First-principles data

Within PET-OMat-S (machine-learned potential), ordered MgS0.25Te0.75 (space group No. 156) is found to have a ΔEf of -0.97 eV per atom. Cu4Sb4Se3STe4 (space group Pm) (-2% biaxial strain in the (001) plane) was studied in HSE06+D3(BJ), where its calculated direct band gap equals 0.947 eV. Within r2SCAN+rVV10, PdSe (space group No. 225) is found to have a mass per unit volume of 8.604 g/cm3, an avg. NN distance rNN of 2.615 Å, a unit-cell parameter a of 5.231 Å and a shortest distance between palladium and a neighbouring atom of 2.615 Å. In the lab, PdSe (P42/m) shows a density of 7.8 g/cm³. Within PBEsol, Gd2Ni8AlGe (space group Immm) is found to have a cell volume per atom of 13.7 A^3/atom. Within TM, VMo2Si2 (space group No. 127) (+2.4% (001) biaxial strain) is found to have a density of states N(E) averaged over approximately EF ± 0.2 eV of 0.844 states/eV per atom. RuRbF6 (space group No. 166) was studied in PBEsol, where its elastic stiffness constant C44 equals 4.92 GPa, its highest spin moment of any atom equals 2.085 μ_B and its longitudinal wave speed cL in a polycrystal equals 2.667 km s⁻¹. Ga2Ir2Fe2TiZr (space group No. 115) (ordered P-4m2 structure with 100% unlike-atom pairs) was studied in HSE06, where its calculated energy gap equals 1.28 eV. In4NaI5 (space group No. 166) (+1.2% (0001) biaxial strain) was studied in r²SCAN, where its cell volume per atom equals 41.1 A^3/atom. Within SevenNet-0 (machine-learned potential), Al2Ga4InN7 (space group No. 160) is found to have a cell volume per atom of 12.0 A^3/atom. PbPd2 (space group No. 194) ((0001) in-plane biaxial strain of +2%, no out-of-plane cell relaxation) was studied in r²SCAN (remark: doubtful: the average over energy may be far from the value at the Fermi level itself, and can even change the other way), where its density of states N(E) averaged over approximately EF ± 0.2 eV equals 0.500 states/eV per atom. Within PBEsol, AlCd2Cu5 (space group No. 139) is found to have a ΔEf of -0.06 eV per atom. InYI (space group No. 164) was studied in vdW-DF2, where its ΔEf equals -0.95 eV per atom. V6ON5 (space group No. 139) (lattice parameters set to Nb6ON5 values) was studied in rMS-RPBEl, where its net magnetization equals 0.41 μB per atom. SnAg5 (space group No. 155) was studied in PBEsol, where its cell volume per atom equals 17.6 A^3/atom. Cs2TlPO4 (space group Imm2) was studied in PBEsol, where its threshold energy for strong absorption (10 per micrometer) equals 3.840 eV, its spectral reflectance at 589 nm equals 10.86 %, its refractive index n (λ = 589 nm) equals 1.983, its Im(ñ) at 589 nm equals 0.000, its refractive index n (λ = 193 nm) equals 1.483 and its Im(ñ) at 193 nm equals 0.541. InCdPt (space group No. 129) was studied in PBEsol, where its density of states N(E) averaged over approximately EF ± 0.2 eV equals 0.433 states/eV per atom. Within PBEsol+DMFT, Pd3In (space group Pm-3m) (+0.8% uniaxial strain along [111]) is found to have a largest local d moment surviving at long times in the paramagnet of 0.029 μ_B, a largest equal-time local magnetic moment of any d shell of 0.672 μ_B and a quasiparticle mass renormalization of 1.053. Within LDA, ordered NiSi0.5Ge0.5 (space group No. 225) is found to have a density of states N(E) averaged over approximately EF ± 0.2 eV of 0.380 states/eV per atom and an average band velocity magnitude at EF of 6.558 10⁵ m/s. BiNaS2 (space group No. 160) (ordered R3m structure with 55% unlike-atom pairs) was studied in r²SCAN, where its ΔEf equals -0.82 eV per atom. Within r²SCAN, ZrPdF6 (space group No. 148) is found to have a spectral reflectance at 589 nm of 2.680 %, a refractive index n (λ = 589 nm) of 1.391, an Im(ñ) at 589 nm of 0.009, a refractive index n (λ = 193 nm) of 1.345 and an Im(ñ) at 193 nm of 0.241. CrTiHf2N4 (space group No. 25) (-1.6% (100) biaxial strain) was studied in PBEsol, where its cell volume per atom equals 10.1 A^3/atom. Within HSE06, Cu4ZrLi (space group No. 216) is found to have a calculated energy gap of 0.00 eV. Zn2KCsSb2 (space group No. 164) was studied in PBEsol+D3 (remark: doubtful), where its electron effective mass m* equals 0.06 m0. Within SevenNet-0+D3(BJ) (machine-learned potential), PtHfO4 (space group No. 65) (Cmmm symmetry prior to relaxation) is found to have a cell volume per atom of 11.9 A^3/atom. Within PBEsol, Ga2STe2 (space group Imm2) is found to have a cell volume per atom of 27.9 A^3/atom. SbSeCl (space group No. 186) was studied in GW (G0W0@PBE), where its calculated energy gap equals 1.58 eV. orthorhombic tridymite (SiO2) (space group C2221) (+2.4% biaxial strain in the (010) plane) was studied in MACE-MPA-0 (machine-learned potential), where its cell volume per atom equals 16.5 A^3/atom. Experiment gives unstrained SiO2 (C2221) a volume of 15.08 Å³/atom (diffraction). PtCoMnMg (space group No. 111) was studied in AM05, where its net magnetization equals 1.13 μB per atom. ZrTiCN (space group No. 99) was studied in SCAN, where its spectral reflectance at 589 nm equals 33.52 %, its refractive index n (λ = 589 nm) equals 2.247, its Im(ñ) at 589 nm equals 1.726, its refractive index n (λ = 193 nm) equals 2.083 and its Im(ñ) at 193 nm equals 1.931. Ge3S5Te (space group No. 156) was studied in r2SCAN+D3(BJ), where its cell volume per atom equals 20.8 A^3/atom. Within PBEsol, AlInCu2SSe3 (space group No. 1) is found to have a harmonic average of the effective mass of holes over crystal directions of 0.280 m0 and a median energy of optical excitations of 3.828 eV. Au4GeSb3 (space group No. 221) was studied in GAM, where its cell volume per atom equals 25.1 A^3/atom.